Calculated properties

full-Heusler HfNi2Sn(110) surface (Fm-3m), 4.4 Å film by r²SCAN → WF 4.26 eV
Pt8Al, slab model of the (100) surface, about 8 Å thick ({110} on the underlying cubic axes), with Pd for the outermost Pt by rev-vdW-DF2 → WF 5.02 eV
Sc4Ni4GaSi3 (P2/m) by PET-OMat-S (machine-learned potential) → bulk modulus 123 GPa
ordered Pt3Ge1.5Si0.5 (Amm2) by HSE03 → density of states N(E) averaged over approximately EF ± 0.2 eV 0.339 states/eV per atom
Ti2Co3Ga(10-10) surface (P-3m1), 10.6 Å film by MS-PBEl → WF 4.03 eV
ZrV4W (F-43m), neutral vanadium monovacancy, 24-atom cell, from the pure elements by optB86b-vdW (remark: doubtful: it includes the strain energy of another functional's geometry) → defect formation enthalpy ΔHf 2.57 eV
Li2SrGeS4(100) surface (I-42m), 9.8 Å film by HSE06 → calculated Eg 3.55 eV [measured: bulk Li2SrGeS4 (I-42m): band gap = 3.75 eV (powder, optical absorption edge)]
V3Si5Ge (C2) by PBEsol → formation energy -0.51 eV per atom
Ru2PtNi (R3m) by SevenNet-0 (machine-learned potential) → polycrystalline shear modulus in the Voigt-Reuss-Hill approximation 49.99 GPa, E_VRH 141.9 GPa, single-crystal elastic constant C11 396.8 GPa, single-crystal elastic constant C12 255.8 GPa, single-crystal elastic constant C13 234.7 GPa, single-crystal elastic constant C33 398.8 GPa
CaPd4Ge2 (P42/mnm), Li substituting for Pd, 1 in 16 by PBEsol → ΔE_sub 0.24 eV
Mn2Ag2AlS6, slab model of the (010) surface, about 10 Å thick (on the ordered crystal's own axes) by HSE06 (remark: doubtful: the cells may be in different spin or electronic states, so their differences needn't come from the stated change) → VBM depth below vacuum 5.86 eV
Pt5AlSn (P4/mmm), neutral Pt interstitial, 28-atom cell, from the pure elements by MACE-MPA-0 (machine-learned potential) → defect formation enthalpy ΔHf 0.42 eV
Sc2GeTe(11-20) surface (R3m), 5.9 Å film by MS-B86bl (remark: doubtful: it includes the strain energy of another functional's geometry) → surface energy σ 1.11 J/m^2
Pd13Si2 (P-1) by r2SCAN+SOC (remark: doubtful: it includes the strain energy of another functional's geometry) → formation energy -0.30 eV per atom
MgCd3Zn4O8 (Pm) by HSE06 → calculated largest energy gap near the Fermi level 1.925 eV, calculated occupied-unoccupied gap 1.925 eV
HfSeTe (C2/m), sheet, 3 layers by r2SCAN+D3(BJ) → energy of cleavage 0.36 J/m^2